Formula; Symmetry; expt.; Method; Remark; Formation energy [eV per atom]
Ir2InO6; P-31m; -; HSE06 hybrid DFT; doubtful: it includes the strain energy of another functional's geometry; -0.84
TaW2; P63/mmc; -; r2SCAN+SOC; doubtful: it includes the strain energy of another functional's geometry; 0.08
ordered Hg0.5Zn0.5Se; Cm; -; DFT (PBEsol); -; -0.43
CrGeO4; I41md; -; TM; doubtful: it includes the strain energy of another functional's geometry; -1.88
β-Mn-type Mo3Al2C; -; -; WC; doubtful: it includes the strain energy of another functional's geometry; -0.21
Mg3SeS2; Pm; -; MS1; -; -1.50
InAu2Sb; R-3m; -; DFT (PBEsol); -; -0.08
Co2PdNi2; R3m; -; r2SCAN meta-GGA; doubtful: it includes the strain energy of another functional's geometry; 0.08
K3Au3As2; R-3m; -; r2SCAN meta-GGA; -; -0.58
Ti6Ir7Al16; Fm-3m; -; optB86b-vdW; doubtful: it includes the strain energy of another functional's geometry; -0.76
CaYAuAg; F-43m; -; rMS-RPBEl; doubtful: it includes the strain energy of another functional's geometry; -0.57
GaB2As2Sb; Imm2; -; r2SCAN meta-GGA; -; 0.09
La3Li3Sb4; I-43d; -; SCAN+rVV10; -; -0.99
CsRbC2O2; Cmcm; -; HSE06 hybrid DFT; -; -0.85
Nb5IrRh4; P4/mmm; -; DFT (PBEsol); -; -0.45
La8AgGa2; C2/m; -; PET-MAD-S 1.6 (machine-learned potential); -; -0.30
HfZr3Ta2W2Si4; Pm; -; TM; doubtful: it includes the strain energy of another functional's geometry; -0.82
K4InBr4Cl; I4/m; -; HSE06 hybrid DFT; -; -1.71
Pd3In; P63/mmc; Pd3In (I4/mmm): formation enthalpy = -212.6 kJ/mol, or -0.5509 eV/atom (powder, 320 K, liquid-tin solution calorimetry); OFR2; doubtful: it includes the strain energy of another functional's geometry; -0.44
FeCoGaSi; F-43m; -; HSE06 hybrid DFT; doubtful: it includes the strain energy of another functional's geometry; 0.05
aluminum monoxycarbide; I-42d; -; HSE06 hybrid DFT; -; -1.35
Ir2Co4Pt; Imm2; -; DFT (PBEsol); -; 0.01
Heusler TiPd2Sn; Fm-3m; -; HSE06 hybrid DFT; doubtful: it includes the strain energy of another functional's geometry; -0.77
ordered Hg0.25Zn0.75S; Amm2; -; vdW-DF3-opt1; -; -0.70